Calculated properties

crystal, symmetry, functional, remark, result, measured
hollandite-type KCr4O8, -, r2SCAN+U, -, maximum local moment m_max 2.00 Bohr magnetons; net magnetization 0.75 T; abs(P(EF)) 100 %; FM stabilisation energy against the most favourable competing order 25 meV per magnetic atom, saturation moment per atom 0.68 μB
NaV2O3, Cmc21, r2SCAN+U, -, maximum local moment m_max 1.81 Bohr magnetons; net magnetization 0.00 T; abs(P(EF)) 0.0 %; FM stabilisation energy against the most favourable competing order -118 meV per magnetic atom, -
CaLa8Mn7O24, P-1, r2SCAN+U, -, maximum local moment m_max 3.87 Bohr magnetons; net magnetization 0.63 T; FM stabilisation energy against the most favourable competing order 29 meV per magnetic atom, -
cubic perovskite BaRuO3, Pm-3m, r²SCAN, -, maximum local moment m_max 1.20 Bohr magnetons; net magnetization 0.39 T; abs(P(EF)) 60 %, saturation moment per atom 0.16 μB (3C cubic perovskite)
CsFe(SO4)2, P-3, r2SCAN+U, -, maximum local moment m_max 4.08 Bohr magnetons; net magnetization 0.00 T; FM stabilisation energy against the most favourable competing order -5 meV per magnetic atom, -
tau-MnAl, P4/mmm, PBE, -, maximum local moment m_max 2.33 Bohr magnetons; net magnetization 1.03 T; abs(P(EF)) 36 %; FM stabilisation energy against the most favourable competing order 2 meV per magnetic atom, "MnAl (L1_0, P4/mmm): saturation magnetisation 0.704 T; MnAl (τ, P4/mmm): ordered moment 1.94 μB (for Mn)"
Rb3Fe2O5, Cm, r2SCAN+U, the magnetic order is undecided, maximum local moment m_max 3.55 Bohr magnetons; net magnetization 0.00 T; FM stabilisation energy against the most favourable competing order -137.6 meV per magnetic atom, -
AgNiF3, R-3, r²SCAN, the magnetic order is undecided, maximum local moment m_max 1.71 Bohr magnetons; net magnetization 0.00 T; FM stabilisation energy against the most favourable competing order 0.0 meV per magnetic atom, -
Mn3TiO2N2, Pmn21, r2SCAN+rVV10, -, maximum local moment m_max 3.77 Bohr magnetons; net magnetization 0.00 T; FM stabilisation energy against the most favourable competing order -230 meV per magnetic atom, -
Cs3Fe2O5, C2, r2SCAN+U, -, maximum local moment m_max 3.40 Bohr magnetons; net magnetization 0.00 T; FM stabilisation energy against the most favourable competing order -119 meV per magnetic atom, -
zinc-blende manganese telluride, -, r²SCAN, -, maximum local moment m_max 4.36 Bohr magnetons; net magnetization 0.00 T; FM stabilisation energy against the most favourable competing order -100 meV per magnetic atom, "MnTe (NiAs type, P63/mmc): ordered moment 5 μB (for Mn)"
LiV2O5, Cmcm, r2SCAN+U, -, maximum local moment m_max 0.35 Bohr magnetons; net magnetization 0.00 T; FM stabilisation energy against the most favourable competing order -12 meV per magnetic atom, -